{"compound": "Cd2SeTe", "space_group": "P-4m2", "method": "DFT (PBEsol)", "lattice constant a [Å]": 4.442, "lattice constant c [Å]": 6.254, "density [g/cm³]": 5.806, "mean distance to the nearest neighbour [Å]": 2.687}
{"compound": "aluminum boride AlB2", "space_group": "P6/mmm", "system": "+1.5% (10-10) biaxial strain", "method": "WC", "density of states within about 0.2 eV of the Fermi level [states/eV per atom]": 0.130, "energy relative to the unstrained cell [meV/atom]": 5.505, "mean in-plane stress, positive in tension [GPa]": 6.467}
{"compound": "zirconium tin sulfide ZrSnS4", "space_group": "P2/m", "method": "DFT-LDA", "remark": "without LO-TO splitting", "top optical phonon [cm⁻¹]": 336}
{"compound": "GeSc2SeTe3", "space_group": "Imm2", "method": "PW91", "calculated band gap [eV]": 0.2}
{"compound": "zinc chloride ZnCl2", "space_group": "C2/m", "method": "rev-vdW-DF2", "mean distance from the Zn site to its 6 nearest neighbours [Å]": 2.473}
{"compound": "yttrium niobium carbide YNbC2", "space_group": "R-3m", "method": "DFT (PBEsol)", "energy of formation [eV per atom]": -0.5}
{"compound": "niobium arsenide Nb3As", "space_group": "Pm-3n", "system": "shear strain of +2.25% between the [001] and [110] directions", "method": "r2SCAN meta-GGA", "calculated band gap [eV]": 0.0, "lab value": "unstrained Nb3As (Ti3P type, P42/n): band gap = 0 eV (a metal, no gap)"}
{"compound": "MoW3S3Se5", "space_group": "P3m1", "system": "-3% strain along the [11-20] axis, no transverse cell relaxation", "method": "SevenNet-l3i5+D3(BJ) (machine-learned potential)", "energy relative to the unstrained cell [meV/atom]": 9.068, "uniaxial stress, positive in tension [GPa]": -5.189}
{"compound": "Ge3C", "space_group": "P3m1", "method": "PBE+D3(BJ)", "elastic constant C33 [GPa]": 227.3, "elastic constant C44 [GPa]": 51.65}
{"compound": "strontium copper antimonide SrCuSb", "space_group": "P6_3/mmc", "system": "+1% (0001) biaxial strain", "method": "r2SCAN meta-GGA", "strain normal to the (0001) plane [%]": -0.693}
{"compound": "Ge3Si", "space_group": "P3m1", "method": "r2SCAN meta-GGA", "density [g/cm³]": 4.635, "mean distance to the nearest neighbour [Å]": 2.419, "lattice constant a [Å]": 3.949, "lattice constant c [Å]": 6.526, "mean distance from the Si site to its 4 nearest neighbours [Å]": 2.413}
{"compound": "aluminum antimonide AlSb", "system": "+3% (001) biaxial strain", "method": "SCAN", "remark": "doubtful: the result may have an error that comes from the set-up or the analysis", "mean electron mass [electron masses]": 0.31, "lab value": "unstrained AlSb (F-43m): electron mass = 0.3 m_e (optical)"}
{"compound": "γ-P3N5", "method": "DFT (PBEsol)", "calculated smallest direct gap [eV]": 3.175}
{"compound": "Ca4Bi2O", "space_group": "I4/mmm", "system": "+3% uniaxial strain along [001], other dimensions held", "method": "DFT (PBEsol)", "energy relative to the unstrained cell [meV/atom]": 5.302, "uniaxial stress, positive in tension [GPa]": 2.260}
{"compound": "MnFePtNi5", "space_group": "Pmmm", "method": "SevenNet-0 (machine-learned potential)", "remark": "without LO-TO splitting", "top optical phonon [cm⁻¹]": 265}
{"compound": "Li2BeSiO4", "space_group": "C2221", "method": "SevenNet-0 (machine-learned potential)", "volume [Å³ per atom]": 9, "lab value": "Li2BeSiO4 (Pc): volume = 8.88 Å³/atom (diffraction)"}
{"compound": "bismuth tantalum oxide BiTaO4", "space_group": "P-4m2", "method": "SevenNet-0 (machine-learned potential)", "volume [Å³ per atom]": 13, "lab value": "BiTaO4 (Pnna): volume = 13.72 Å³/atom (diffraction)"}
{"compound": "hafnium titanium oxide HfTi3O8", "space_group": "P2/m", "method": "DFT-LDA", "hole mass (harmonic mean over directions) [m_e]": 2.112}
{"compound": "cubic TiSrO3", "space_group": "Pm-3m", "system": "+1.6% (001) biaxial strain", "method": "SevenNet-l3i5 (machine-learned potential)", "volume [Å³ per atom]": 13, "lab value": "unstrained TiSrO3 (Pm-3m): volume = 11.85 Å³/atom (diffraction)"}
{"compound": "intermetallic LaMnCo", "space_group": "Imma", "method": "PET-OMat-S (machine-learned potential)", "volume [Å³ per atom]": 18}
{"compound": "indium gallium arsenide In2Ga3As5", "space_group": "R3m", "method": "PET-OMat-S+D3(BJ) (machine-learned potential)", "volume [Å³ per atom]": 25}
{"compound": "InGa2AlSe6", "space_group": "R3", "system": "-2% uniaxial strain along [0001]", "method": "PET-MAD-S 1.6 (machine-learned potential)", "volume [Å³ per atom]": 22}
{"compound": "tetragonal TiBaO3", "system": "uniaxial strain ∥ [100]: +1%", "method": "DFT (PBE)", "volume [Å³ per atom]": 13, "lab value": "unstrained TiBaO3 (P4mm): volume = 12.85 Å³/atom (diffraction)"}
{"compound": "CsSnClI2", "space_group": "Pmmm", "method": "DFT (PBE)", "lowest optical phonon at the zone centre (negative if imaginary) [cm⁻¹]": -79.78}
{"compound": "HgMg3STe3", "space_group": "Pmm2", "system": "+1% strain along the [100] axis, no transverse cell relaxation", "method": "vdW-DF2", "hole mass (harmonic mean over directions) [m_e]": 0.344}
{"compound": "ruthenium tungsten niobium oxide RuW2NbO8", "space_group": "Cmmm", "system": "uniaxial strain ∥ [001]: +4.5%", "method": "LAK", "calculated band gap [eV]": 0.0}
{"compound": "Al2AsSb", "space_group": "P-4m2", "system": "-2% uniaxial strain along [100]", "method": "DFT (PBEsol)", "lattice constant c [Å]": 5.975, "density [g/cm³]": 4.055, "mean distance to the nearest neighbour [Å]": 2.521, "shortest distance from Al to its first shell of neighbours [Å]": 2.484, "longest distance from Al to its first shell of neighbours [Å]": 2.626, "mean transverse strain [%]": 0.512}
{"compound": "InBAl2P4", "space_group": "Pmm2", "method": "GFN1-xTB (tight binding)", "volume [Å³ per atom]": 20}
{"compound": "cadmium mercury zinc sulfide CdHgZn2S4", "space_group": "Cm", "system": "P = 1.5 GPa", "method": "Stillinger-Weber (force field)", "volume [Å³ per atom]": 22}
{"compound": "barium titanium oxide Ba3TiO5", "space_group": "I4/mcm", "system": "P = 16 GPa", "method": "DFT (PBE)", "remark": "doubtful", "hole mass (harmonic mean over directions) [m_e]": 1.119}
{"compound": "3R-MoS2", "method": "DFT-LDA", "volume [Å³ per atom]": 17, "lab value": "volume = 17.68 Å³/atom (diffraction)"}
{"compound": "V2HgP4O14", "space_group": "P-1", "method": "DFT (PBE)", "energy of formation [eV per atom]": -2.1}